Computed values

Task: estimate the r²SCAN+U result for Cr2F7H (space group Aem2, orthorhombic).
Answer: largest local moment 2.39 μB, μ_0M_s 0.00 T and energy advantage of parallel spin alignment over the best alternative arrangement -15 meV per magnetic atom

Q: What does r²SCAN+U+rVV10 give for I6MnTh (space group C2, monoclinic)?
A: The largest local moment is 4.63 μB, the μ_0M_s is 0.00 T and the energy advantage of parallel spin alignment over the best alternative arrangement is -1 meV per magnetic atom.

Task: estimate the DFT (r2SCAN) result for In3Pa (space group Pm-3m, cubic).
Answer: largest local moment 1.12 μB, μ_0M_s 0.00 T, magnitude of the spin polarisation of the Fermi-level density of states 0.0 % and energy advantage of parallel spin alignment over the best alternative arrangement -31 meV per magnetic atom

Q: What does r²SCAN+rVV10 give for BiEuLi (space group Pnma, orthorhombic)?
A: The largest local moment is 6.92 μB, the μ_0M_s is 1.00 T, the magnitude of the spin polarisation of the Fermi-level density of states is 100 % and the energy advantage of parallel spin alignment over the best alternative arrangement is 8 meV per magnetic atom.

Q: What does DFT (r2SCAN) give for U5CS3 (space group P63/mcm)?
A: The largest local moment is 2.17 μB, the μ_0M_s is 0.19 T and the magnitude of the spin polarisation of the Fermi-level density of states is 65 %.

Q: What does DFT (r2SCAN) give for Mn2Na2OSe2 (space group I4/mmm, tetragonal)?
A: The largest local moment is 3.97 μB, the μ_0M_s is 0.00 T and the energy advantage of parallel spin alignment over the best alternative arrangement is -135 meV per magnetic atom.

Task: estimate the DFT (r2SCAN) result for Al3FeZr2 (space group R-3m, rhombohedral).
Answer: largest local moment 2.60 μB, μ_0M_s 0.19 T, magnitude of the spin polarisation of the Fermi-level density of states 23 % and energy advantage of parallel spin alignment over the best alternative arrangement 25 meV per magnetic atom

Q: What does r²SCAN+rVV10 give for CoCs4I2O2 (space group Immm, orthorhombic)?
A: The largest local moment is 1.99 μB, the μ_0M_s is 0.00 T and the energy advantage of parallel spin alignment over the best alternative arrangement is -177 meV per magnetic atom.

Measurements on Al8Fe4Lu (I4/mmm) find an ordered moment of 1.3 μB (for Fe).
Q: What does DFT-PBE give for Al8Fe4Lu (space group I4/mmm, tetragonal)?
A: The largest local moment is 1.41 μB, the μ_0M_s is 0.00 T, the magnitude of the spin polarisation of the Fermi-level density of states is 0.0 % and the energy advantage of parallel spin alignment over the best alternative arrangement is -4 meV per magnetic atom.

Task: estimate the r²SCAN+rVV10 result for F6Fe2K (space group P-31m, trigonal).
Answer: largest local moment 3.78 μB, μ_0M_s 0.76 T, magnitude of the spin polarisation of the Fermi-level density of states 100 % and energy advantage of parallel spin alignment over the best alternative arrangement 0.0 meV per magnetic atom

Task: estimate the DFT (r2SCAN) result for LiMn2S3 (space group Cmc21) (remark: the magnetic order is undecided).
Answer: largest local moment 3.85 μB, μ_0M_s 0.00 T, magnitude of the spin polarisation of the Fermi-level density of states 0.0 % and energy advantage of parallel spin alignment over the best alternative arrangement -0.8 meV per magnetic atom

Task: estimate the r²SCAN+U+rVV10 result for Cl6MoNa3 (space group P-31c, trigonal) (remark: the magnetic order is undecided).
Answer: largest local moment 2.17 μB, μ_0M_s 0.14 T and energy advantage of parallel spin alignment over the best alternative arrangement 0.0 meV per magnetic atom

Task: estimate the DFT (r2SCAN) result for BaPTc (space group P4/nmm, tetragonal).
Answer: largest local moment 0.20 μB, μ_0M_s 0.07 T, magnitude of the spin polarisation of the Fermi-level density of states 11 % and energy advantage of parallel spin alignment over the best alternative arrangement 5 meV per magnetic atom

Q: What does r²SCAN+U+rVV10 give for TiVBr6 (space group P42/m)?
A: The largest local moment is 2.38 μB, the μ_0M_s is 0.00 T and the energy advantage of parallel spin alignment over the best alternative arrangement is -12 meV per magnetic atom.

Q: What does DFT (r2SCAN) give for NiO2Pt (space group R-3m, rhombohedral)?
A: The largest local moment is 1.11 μB, the μ_0M_s is 0.28 T, the magnitude of the spin polarisation of the Fermi-level density of states is 79 % and the energy advantage of parallel spin alignment over the best alternative arrangement is 25 meV per magnetic atom.

Task: estimate the DFT (r2SCAN) result for CeFeCoP2 (space group I-4m2).
Answer: largest local moment 1.42 μB, μ_0M_s 0.18 T and magnitude of the spin polarisation of the Fermi-level density of states 18 %

Measurements on EuGe3Pt (I4mm) find a saturation moment per atom of 1.3 μB (BaNiSn3-type tetragonal, single crystal, in a saturating field, 1.85 K, magnetisation).
Task: estimate the DFT-PBE result for EuGe3Pt (space group I4mm, tetragonal).
Answer: largest local moment 6.77 μB, μ_0M_s 0.00 T, magnitude of the spin polarisation of the Fermi-level density of states 0.0 % and energy advantage of parallel spin alignment over the best alternative arrangement -8 meV per magnetic atom

Task: estimate the DFT (r2SCAN) result for Mn3NiSb2 (space group P4/nmm) (remark: the magnetic order is undecided).
Answer: largest local moment 4.11 μB, μ_0M_s 0.41 T, magnitude of the spin polarisation of the Fermi-level density of states 39 % and energy advantage of parallel spin alignment over the best alternative arrangement -49 meV per magnetic atom

Task: estimate the r²SCAN+rVV10 result for Cl6RuTc (space group P-31m, trigonal).
Answer: largest local moment 1.82 μB and μ_0M_s 0.19 T

Task: estimate the DFT (LDA) result for CrNaO4Ti (space group P2_1/m, monoclinic).
Answer: largest local moment 2.09 μB, μ_0M_s 0.00 T and energy advantage of parallel spin alignment over the best alternative arrangement -57 meV per magnetic atom

Q: What does r²SCAN+U give for KLiMnO3 (space group C2/m, monoclinic)?
A: The largest local moment is 2.55 μB, the μ_0M_s is 0.00 T and the energy advantage of parallel spin alignment over the best alternative arrangement is -99 meV per magnetic atom.

Q: What does DFT (r2SCAN) give for CaMn2Al2 (space group Immm)?
A: The largest local moment is 3.89 μB, the μ_0M_s is 0.00 T, the magnitude of the spin polarisation of the Fermi-level density of states is 0.0 % and the energy advantage of parallel spin alignment over the best alternative arrangement is -114.4 meV per magnetic atom.

Q: What does r²SCAN+U give for CsNiO2 (space group I-42d, tetragonal)?
A: The largest local moment is 1.79 μB, the μ_0M_s is 0.00 T and the energy advantage of parallel spin alignment over the best alternative arrangement is -279 meV per magnetic atom.

Task: estimate the DFT (r2SCAN) result for As8Ba4Cr3Ni5 (space group C2, monoclinic).
Answer: largest local moment 2.79 μB, μ_0M_s 0.00 T, magnitude of the spin polarisation of the Fermi-level density of states 0.0 % and energy advantage of parallel spin alignment over the best alternative arrangement -5 meV per magnetic atom